Calculated properties

- YZrF6 in Fm-3m: vdW-DF-cx atomic volume 19.5 A^3/atom
- CuNiSb in P4/nmm: r2SCAN atomic volume 15.4 A^3/atom
- ZnSiN2 in I-42d: LDA atomic volume 10.0 A^3/atom
- In6As5Sb in P3m1: PET-MAD-S 1.6 (machine-learned potential) atomic volume 29.4 A^3/atom
- Hf2Ta3Pt in R-3m: HSEsol atomic volume 18.7 A^3/atom
- BeO in Fm-3m: PBEsol+D3(BJ) atomic volume 5.9 A^3/atom; vs measured: BeO (P63mc): volume 6.90 Å³/atom (diffraction)
- Ti2PtPdGa2 in P-6m2, at a pressure of 12 GPa: PBEsol atomic volume 13.9 A^3/atom
- RbK2ScCl6 in R-3: r2SCAN+D3(BJ) atomic volume 31.3 A^3/atom
- Al3Si2N3O4 in I-4m2: MACE-MPA-0 (machine-learned potential) atomic volume 9.1 A^3/atom
- CaHf2Ir2 in Fmmm: HSE12s atomic volume 22.0 A^3/atom
- Co3IrNi in Cm: r2SCAN atomic volume 11.6 A^3/atom
- MgHgTe2 in I-42d, at 2 GPa: PBEsol atomic volume 32.4 A^3/atom
- RbKZnO2 in I4mm: r2SCAN+D3(BJ) atomic volume 21.1 A^3/atom
- hexagonal WSi2 in P6_222, -0.8% uniaxial deformation along [11-20]: r2SCAN atomic volume 13.3 A^3/atom; vs measured: unstrained WSi2 (I4/mmm): volume 13.48 Å³/atom (diffraction)
- Mg2NiIr in Fm-3m: SCAN+rVV10 atomic volume 13.8 A^3/atom
- GeSi3 in I-42d, +1.5% uniaxial strain along [100]: LC-ωPBE atomic volume 20.1 A^3/atom
- KGaS2 in I4/mcm: r2SCAN atomic volume 23.2 A^3/atom
- TaNi5 in Cmmm: MACE-MPA-0 (machine-learned potential) atomic volume 11.9 A^3/atom
- Ti3ZnIn2 in P4/mmm: SevenNet-l3i5 (machine-learned potential) atomic volume 18.0 A^3/atom
- Hf5BN4 in I4/m: HSEsol atomic volume 11.8 A^3/atom
- HgSnCl6 in R-3: PBEsol atomic volume 25.0 A^3/atom
- AlPO4 in P21, -2.4% biaxial strain in the (001) plane: PBEsol atomic volume 15.2 A^3/atom; vs measured: unstrained AlPO4 (P3221): volume 12.88 Å³/atom (298 K, diffraction)
- Cs2TlCl3 in Immm, +0.75% (001) biaxial strain: HSE06 atomic volume 40.8 A^3/atom
- BaSe2 in I4/mcm: PBEsol atomic volume 30.3 A^3/atom; vs measured: BaSe2 (C2/c): volume 33.10 Å³/atom (diffraction)
- Nb2IrRh in P4/mmm: r2SCAN atomic volume 15.7 A^3/atom
- RuAuO3 in Pmmm: MACE-MPA-0 (machine-learned potential) (remark: doubtful: it relaxed to a cell whose proportions differ from the given one's by over 8%) atomic volume 12.1 A^3/atom
- LaPd4Au in Cmmm: r2SCAN+SOC atomic volume 18.9 A^3/atom
- Sr2SnPbSi in Pm, -1.2% (010) biaxial strain: r2SCAN atomic volume 30.7 A^3/atom
- LuMgNO in P4/mmm, +2% biaxial strain in the (110) plane: PBEsol atomic volume 12.1 A^3/atom
- InGa2TeSe2 in P3m1, +2.4% (0001) biaxial strain: rVV10 atomic volume 30.1 A^3/atom
- KSmSe2 in R-3m, at a pressure of 1.5 GPa: PBEsol atomic volume 28.4 A^3/atom
- Sn2TiS2Se4 in P3m1: PET-OMAD-S+D3(BJ) (machine-learned potential) atomic volume 21.5 A^3/atom